[MACE-MPA-0 (machine-learned potential)] gamma-MoC [P-6m2, No. 187]: atomic volume = 10 Å3/atom
[GFN1-xTB (tight binding)] InGaP2 [P3m1], 3 + 3 superlattice: atomic volume = 24 Å3/atom
[GGA-PBEsol] L12 TiPd3: atomic volume = 14 Å3/atom [measured: volume 13.94 Å³/atom (diffraction)]
[PET-OMat-S (machine-learned potential)] Ti2Mn [I4/mmm]: atomic volume = 15 Å3/atom
[HSE] NaSrHgBi [F-43m, No. 216]: atomic volume = 31 Å3/atom
[LAK] TiSnO4 [P2/c, No. 13], 1/1 superlattice: atomic volume = 11 Å3/atom
[SCAN] Mo2AsP [Pmm2, No. 25], 1/1 superlattice: atomic volume = 15 Å3/atom
[GGA-PBEsol] CaPb2Te3 [Immm]: atomic volume = 33 Å3/atom
[r²SCAN] B2 HfRu: atomic volume = 17 Å3/atom [measured: volume 16.90 Å³/atom (diffraction)]
[PET-OMAD-S (machine-learned potential)] WPd2Cd [R-3m, No. 166]: atomic volume = 16 Å3/atom
[HSE] Cu2Al3 [P-3m1, No. 164]: atomic volume = 15 Å3/atom
[r²SCAN+D3(BJ)] SnSeS [P3m1, No. 156], 2/2 superlattice: atomic volume = 25 Å3/atom